Simulation summary

formula; symmetry; case; expt.; functional; remark; result
ZnN6; No. 5; gold dopant on a zinc site, x_Au = 25%; -; TPSS; -; "net spin moment of the cell 1 μB; largest spin moment on one atom 0.385 μB"
GaAlNP; No. 31; manganese dopant on an aluminum site, x_Mn = 12.5%; -; DFT-r2SCAN; -; "net spin moment of the cell 4 μB; largest spin moment on one atom 3.421 μB"
Mg4In2N; No. 141; -; -; DFT-PBEsol; -; density of states within about 0.4 eV of the Fermi level 0.177 states/eV per atom
ordered PbSe0.5Te0.5; No. 123; chlorine dopant on a selenium site (site 1 of 2), 1 out of 6; undoped PbSe0.5Te0.5 (alloy, Fm-3m): band gap = 0.3 eV (300 K, optical gap); DFT-HSE06; -; "calculated widest gap near the Fermi level 0.502 eV; calculated gap between filled and empty levels 0.000 eV"
Ga4NP3; No. 8; tellurium dopant on a phosphorus site (site 6 of 6), 1 out of 12; -; DFT-HSE06; -; "calculated widest gap near the Fermi level 1.107 eV; calculated gap between filled and empty levels 0.000 eV"
Mg6TiO8; No. 225; neutral interstitial hydrogen, 30-atom supercell, elemental reference states; -; SevenNet-l3i5+D3(BJ) (machine-learned potential); -; formation energy 1.63 eV
AuSb2S2; P21/m; -; -; r²SCAN+SOC; doubtful: it includes the strain energy of another functional's geometry; formation energy -0.16 eV per atom
Pt9AuCu2; P4/mmm; neutral Pt vacancy (site 1 of 4), 48-atom cell, from the pure elements; -; DFT-r2SCAN; -; formation energy 0.59 eV
NaBiHf2O6; No. 146; neutral oxygen vacancy (2-fold site), 40-atom simulation cell; -; DFT-PBEsol; doubtful; calculated widest gap near the Fermi level 1.393 eV
Y3Ni2Zn; P4/mmm; (101) surface, 12.9 Å film; -; HISS; doubtful: it includes the strain energy of another functional's geometry; surface energy 1.46 J/m²
ZnCuS2; No. 115; -; -; PET-OMAD-S (machine-learned potential); -; volume 18.0 Å³ per atom
Sn2SSe2Te; No. 44; -; -; DFT-r2SCAN; -; "lattice constant a 7.701 Å; lattice constant b 8.024 Å; lattice constant c 10.94 Å"
Mn2Ga2Sn; P-3m1; -; -; optPBE-vdW; -; net magnetic moment 0.91 μB per atom
Ru4Ni3PtAl8; No. 139; -; -; DFT-r2SCAN; -; "density of states within about 0.4 eV of the Fermi level 0.229 states/eV per atom; energy of mixing from RuPtAl2 and RuNiAl2 in the P4/mmm structure -1.244 meV/atom"
Ti2Pt3S5Se5; P1; Bi substituting for Ti (next to 3 S and 3 Se), 1 in 4; -; r²SCAN+D3(BJ); -; substitution energy 4.04 eV
BaLaAgS3; No. 63; -; -; B3PW91; -; "calculated widest gap near the Fermi level 3.255 eV; calculated gap between filled and empty levels 3.255 eV"
ScCoBN; P4/nmm; neutral N vacancy, 32-atom cell, from the pure elements; -; DFT (LDA); doubtful: it includes the strain energy of another functional's geometry; formation energy 3.89 eV
MgBi4O8; No. 1; -; -; DFT-HSE06; doubtful; calculated widest gap near the Fermi level 1.863 eV
Sc3NiZn2(010); No. 65; d_slab = 13.7 Å; -; DFT (LDA); -; work function 4.00 eV
BaNi2Si(100); No. 59; d_slab = 8.0 Å; -; DFT-HSE06; doubtful: it includes the strain energy of another functional's geometry; surface energy 1.08 J/m²
chalcopyrite magnesium silicon diphosphide; -; iron dopant on a silicon site, 1 out of 10; undoped MgSiP2 (chalcopyrite, I-42d): band gap = 2.03 eV (298 K, pseudodirect, E perpendicular to c, photoconductivity); DFT-HSE06; -; "calculated widest gap near the Fermi level 1.555 eV; calculated gap between filled and empty levels 1.555 eV"
Mg2CuGaS4; No. 121; arsenic dopant on a sulfur site, 1 out of 16; -; SevenNet-0 (machine-learned potential); -; substitution energy 1.97 eV
In2AlN3; P3m1; neutral In vacancy (site 3 of 4), 36-atom cell, from the pure elements; -; DFT-r2SCAN; -; formation energy 6.23 eV
Ba2UMnO6; No. 225; tungsten dopant on a uranium site, 1 out of 4; -; PBEsol+U; -; "net spin moment of the cell 20 μB; largest spin moment on one atom 4.110 μB"